Simulation summary

compound & space group & system & method & remark & result & experimental value \\
\hline
α-quartz GeO2 & P3121 & (0001) surface, 17.1 Å film & PBEsol+SOC & - & surface energy σ 0.60 J/m2 & - \\
baddeleyite-type hafnium oxide & - & - & AM05 & doubtful: it includes the strain energy of another functional's geometry & formation energy per atom -3.58 eV atom⁻¹ & formation enthalpy -1144.7 kJ/mol, or -3.9547 eV/atom (monoclinic, 298 K) \\
(110) chalcopyrite copper gallium diselenide surface & No. 122 & t_film = 7.9 Å & hybrid DFT (HSE06) & - & computed minimum vertical band gap 2.139 eV & bulk CuGaSe2 (chalcopyrite, I-42d): band gap 1.7 eV \\
dicobalt phosphide & No. 189 & - & LAK & - & total magnetic moment per atom 0.58 μB/atom & - \\
(110) TiGeSi surface & No. 22 & t_film = 8.5 Å & DFT (LDA) & - & density of states within about 0.2 eV of the Fermi energy 0.579 states/eV per atom & - \\
FeNi & No. 65 & Cu(Fe) (site 1 of 2), 1 out of 18 & DFT (PBE) & - & lattice parameter a 3.573 Å; b-axis lattice constant 10.77 Å; c 3.543 Å; mean distance between the dopant and its 12 nearest neighbours 2.530 Å; lattice volume change on a per-atom basis 0.025 % & - \\
AlCo₈NbTi₂ & No. 25 & Pt(Co) (site 2 of 4), 1 out of 16 & DFT (PBE) & - & density of states within about 0.4 eV of the Fermi energy 1.260 states/eV per atom; spin polarisation in the vicinity of the Fermi level -8.47 %; total magnetic moment per cell 2.795 μB; largest local spin magnetic moment μ_spin 0.274 μB & - \\
Ni₅Pt₃Ge₂Si₂ & No. 156 & Zn(Pt) (next to 3 Ge, 3 Ni, 3 Pt and 1 Si), dopant: Zn, 11.1% & DFT (PBE) & - & density of states within about 0.4 eV of the Fermi energy 0.378 states/eV per atom & - \\
α-gallium phosphate & No. 152 & - & DFT (r2SCAN) & - & average volume per atom 12.9 Å³/atom & volume 12.60 Å³/atom (173 K, diffraction) \\
BiSb₃Se₄Te₂ & No. 6 & nanosheet, 2-layer & PET-MAD-S 1.6+D3(BJ) (machine-learned potential) & - & cleaving energy 0.34 J/m2 & - \\
NbTiZrN₃ & No. 44 & - & DFT (PBEsol) & - & lattice parameter a 3.094 Å; b-axis lattice constant 4.388 Å; c 9.327 Å & - \\
zinc-blende CdTe & F-43m & - & DFT (PBEsol) & - & lattice parameter a 6.493 Å; mass density 5.825 g cm⁻³; average nearest-neighbor distance 2.811 Å; mean interatomic distance between cadmium and its 4 nearest neighbouring atoms 2.811 Å & a = 6.477 Å, density 5.87 g/cm³ (zincblende) \\